{"formula": "HfZrSi2O8", "sg": "I-4m2", "case": "Ge substituting for Si (site 2 of 2), 1 in 8", "xc": "HSE06@PBE", "calculated widest band gap in the vicinity of the Fermi level [eV]": 6.896, "calculated ε(lowest unoccupied) − ε(highest occupied) [eV]": 6.896}
{"formula": "Se2Sn", "case": "Bi dopant on a Sn site in a sheet, 8.33% Bi-doped", "xc": "HSE03", "calculated widest band gap in the vicinity of the Fermi level [eV]": 0.775, "calculated ε(lowest unoccupied) − ε(highest occupied) [eV]": 0.082, "net spin magnetic moment per cell [μ_B]": 1, "maximum atom-resolved spin moment [μ_B]": 0.078}
{"formula": "AlInO3", "sg": "P63/mmc", "xc": "DFT-HSE06", "calculated widest band gap in the vicinity of the Fermi level [eV]": 4.036, "calculated ε(lowest unoccupied) − ε(highest occupied) [eV]": 4.036}
{"formula": "half-Heusler PtSnTi", "xc": "DFT-HSE06", "calculated widest band gap in the vicinity of the Fermi level [eV]": 1.314, "calculated ε(lowest unoccupied) − ε(highest occupied) [eV]": 1.314}
{"formula": "ordered Sc0.2In0.6Al0.2N", "sg": "R3m", "xc": "DFT-HSE06", "calculated widest band gap in the vicinity of the Fermi level [eV]": 1.475, "calculated ε(lowest unoccupied) − ε(highest occupied) [eV]": 1.475}
{"formula": "α-quartz SiO2", "sg": "P3121", "case": "neutral O vacancy, 27-atom cell", "xc": "PBE0@PBE", "calculated widest band gap in the vicinity of the Fermi level [eV]": 7.718, "calculated ε(lowest unoccupied) − ε(highest occupied) [eV]": 7.718, "experiment": "undoped SiO2 (hexagonal, P3121): band gap = 8.9 eV (direct)"}
{"formula": "hexagonal CdTe", "case": "neutral Cd vacancy, 36-site supercell", "xc": "HSE03", "calculated widest band gap in the vicinity of the Fermi level [eV]": 1.276, "calculated ε(lowest unoccupied) − ε(highest occupied) [eV]": 0.000, "net spin magnetic moment per cell [μ_B]": 2, "maximum atom-resolved spin moment [μ_B]": 0.161, "experiment": "CdTe (P63mc): band gap = 1.47 eV (film, UV-Vis absorption)"}
{"formula": "2H-MoSe2", "sg": "P63/mmc", "case": "neutral H interstitial, 24-atom cell", "xc": "HSEsol", "calculated widest band gap in the vicinity of the Fermi level [eV]": 0.782, "calculated ε(lowest unoccupied) − ε(highest occupied) [eV]": 0.000, "experiment": "undoped MoSe2 (2H, P63/mmc): band gap = 1.08 eV (300 K, photocurrent spectroscopy)"}